{"compound": "PdYTe₂(0001) surface", "space_group": "#164", "method": "r2SCAN+rVV10", "work function Φ [eV]": 5.6}
{"compound": "AlZnCu₄", "space_group": "#38", "system": "slab: large", "method": "r²SCAN", "remark": "−1.16 eV on another face", "ΔE(H*) − ΔE(CH₃*) computed with r2SCAN [eV]": -0.94}
{"compound": "half-Heusler PtSmSb", "method": "HSE", "remark": "4f levels left out", "calculated smallest direct gap [eV]": 0.89}
{"compound": "BeZn₃Te₄(110) surface", "space_group": "#215", "method": "band alignment in G0W0 (on r2SCAN's bands)", "ionisation potential of the most stable crystal face from one-shot GW [eV]": 6.30, "EA (G0W0) [eV]": 3.14}
{"compound": "Ga₂Ni₃Ge(202̄1) surface", "space_group": "#191", "system": "no spin", "method": "r²SCAN", "work function Φ [eV]": 4.7}
{"compound": "AlAsO4", "space_group": "C2221", "method": "r²SCAN", "average volume per atom [A^3/atom]": 15, "measured": "AlAsO4 (P3121): volume = 13.61 Å³/atom (173 K, diffraction)"}
{"compound": "Mg5InSb4", "space_group": "P-3m1", "system": "interstitial H", "method": "MS2", "remark": "in a cell of 30 atoms", "E_bind (single H interstitial) [eV]": -0.57, "ΔV on adding one H atom [Å^3]": 11.7}
{"compound": "Hf₁₆O₃₁Te", "space_group": "#1", "method": "r²SCAN", "formation enthalpy [eV per atom]": -3.6}
{"compound": "CuTlO₂", "space_group": "#166", "method": "r²SCAN", "calculated band gap [eV]": 0.0}
{"compound": "ilmenite-type TiSnO3", "space_group": "R-3", "method": "HSE", "calculated smallest direct gap [eV]": 2.65}
{"compound": "ZnBa₂O₃", "space_group": "#44", "method": "r²SCAN", "bulk modulus B [GPa]": 77}
{"compound": "Bi₃Hf₁₁Cs", "space_group": "#164", "method": "r2SCAN+rVV10", "formation enthalpy [eV per atom]": -0.2}
{"compound": "Mn₃Bi₂YO₁₁", "space_group": "#201", "method": "r²SCAN", "highest magnetic moment on any atom [μB]": 2.42, "net magnetization [T]": 0.50, "absolute spin polarisation at the Fermi level [%]": 100, "energy by which FM order is favored over the best competing order [meV per magnetic atom]": 31}
{"compound": "MoKS₂", "space_group": "#10", "method": "r²SCAN", "calculated band gap [eV]": 0.8}
{"compound": "ScGeTe₃", "space_group": "#148", "method": "r2SCAN+rVV10", "theoretical density [g/cm3]": 5.36, "ΔE vs. competing phases [meV/atom]": -24, "cohesion energy [eV per atom]": 3.93}
{"compound": "PdTiCl6", "space_group": "I212121", "method": "r²SCAN", "average volume per atom [A^3/atom]": 35}
{"compound": "FePtP6", "space_group": "Pn-3", "system": "interstitial He", "method": "r²SCAN", "net spin moment change of the simulation cell after inserting one helium atom [μB]": 0.00}
{"compound": "W₃Ba₄TeO₁₆", "space_group": "#81", "method": "r²SCAN", "average volume per atom [A^3/atom]": 17}
{"compound": "MgRb₄Br₆", "space_group": "#167", "method": "r2SCAN+rVV10", "average volume per atom [A^3/atom]": 35}
{"compound": "SnHfLi₃N₃", "space_group": "#156", "method": "r2SCAN+rVV10", "net magnetization [μB per atom]": 0.0}
{"compound": "Ir₄MnRe₃", "space_group": "#51", "method": "r²SCAN", "bulk modulus B [GPa]": 331}
{"compound": "GaIr₄Fe₂Li(211) surface", "space_group": "#141", "method": "r²SCAN", "work function Φ [eV]": 4.4}
{"compound": "CaCdBeSO₄F₄(001) surface", "space_group": "#51", "method": "r²SCAN", "γ_surf [J/m^2]": 0.5}
{"compound": "B3S3Cl3", "space_group": "P63/m", "method": "HSE", "calculated smallest direct gap [eV]": 4.75}
{"compound": "Sr₃TeO₆", "space_group": "#205", "method": "GGA-PBEsol", "formation enthalpy [eV per atom]": -2.3}
{"compound": "cubic TaC", "method": "DFT-LDA", "formation enthalpy [eV per atom]": -0.7, "measured": "formation enthalpy = -144.8 kJ/mol (face-centred cubic)"}
{"compound": "ordered Rb₀.₅K₀.₅TaTeO₆", "space_group": "#44", "method": "r²SCAN", "calculated band gap [eV]": 3.1}
{"compound": "Al₆Be₂Ru₃Sc", "space_group": "#191", "method": "GGA-PBEsol", "theoretical density [g/cm3]": 5.29, "ΔE vs. competing phases [meV/atom]": 117, "Fermi-level density of states [per eV per atom]": 0.26}
{"compound": "LiGeSe₂", "space_group": "#14", "method": "r2SCAN+D4", "formation enthalpy [eV per atom]": -0.7}
{"compound": "orthorhombic LaScO3", "space_group": "Pnma", "method": "r²SCAN", "modulus of rigidity [GPa]": 86, "modulus of elasticity in tension [GPa]": 221}
{"compound": "pyrite IrTe₂", "method": "r2SCAN+rVV10", "formation enthalpy [eV per atom]": -0.3}
{"compound": "Ga₂Sr₂Se₅", "space_group": "#61", "method": "r2SCAN+rVV10", "theoretical density [g/cm3]": 4.97, "ΔE vs. competing phases [meV/atom]": 11, "cohesion energy [eV per atom]": 4.09}